crystal  space group  case  functional  remark  result  experiment
AgBSe2  I-42d  -  r2SCANh  -  volume 19.0 A^3/atom  -
chalcopyrite AgAlSe2  I-42d  -  DD-r2SCANH with spin-orbit coupling  -  calculated E_g 2.71 eV  band gap = 2.7 eV (powder, diffuse reflectance)
CuAl2O4  Fd-3m  -  r2SCAN meta-GGA  -  D_calc 4.57 g/cm3; decomposition energy (negative if stable) 74 meV/atom; E_coh per atom 5.72 eV atom⁻¹  density = 4.625 g/cm³ (spinel, X-ray density)
Y4N3S  R-3m  -  r2SCAN meta-GGA  -  volume 16.2 A^3/atom  -
smirnite (Bi2O2(TeO3))  -  -  r2SCAN+rVV10  -  exfoliation energy 39.23 meV/Å^2  -
barium metaantimonate (BaSb2O6)  P-31m  gap: HSE06, wavelength: 589, thickness: 500  an independent-particle absorption spectrum (r2SCAN, shifted to HSE06's gap)  -  calculated blueshift of the optical absorption onset from the electronic band gap 0.50 eV; n(589 nm) 1.80; birefringence Δn at 589 nm 0.031  -
NaPaO3  Pm-3m  -  r2SCAN meta-GGA  -  shear modulus μ 60 GPa; Young's modulus E 158 GPa  -
La3AlO  Pm-3m  -  r2SCAN+rVV10  -  shear modulus μ 42 GPa; Young's modulus E 106 GPa  -
K2NiF4-type dicalcium germanate  -  -  r2SCAN meta-GGA  -  formation energy from the elements -2.70 eV atom⁻¹  -
Be3N2  Ia-3  -  r2SCAN+rVV10  -  volume 6.7 A^3/atom  volume = 6.75 Å³/atom (diffraction)
Y3NTe3  P21/c  -  r2SCANh  -  calculated E_g 1.99 eV  -
Ca3Ag3Zn2  Cmcm  -  r2SCAN meta-GGA  -  D_calc 5.13 g/cm3; decomposition energy (negative if stable) 3 meV/atom; E_coh per atom 2.52 eV atom⁻¹; DOS(E_F) 0.47 per eV per atom  -
ordered Mg2Ge0.5Si0.5  R-3m  -  r2SCAN meta-GGA  -  D_calc 2.58 g/cm3; decomposition energy (negative if stable) 0 meV/atom; E_coh per atom 2.85 eV atom⁻¹  -
Bi2Fe4O9  Pbam  -  r2SCAN+U, with faces that a learned potential relaxed and DFT didn't  -  5 nm particle formation energy from slabs optimized with a machine learning potential rather than DFT -1.479 eV atom⁻¹  -
Mo4Cr3  I4/mmm  no spin  r2SCAN meta-GGA  -  calculated E_g 0.00 eV  -
BeGeAs2  I-42d  (114) surface  r2SCAN+rVV10  may be polar  surface energy 1.18 J/m²  -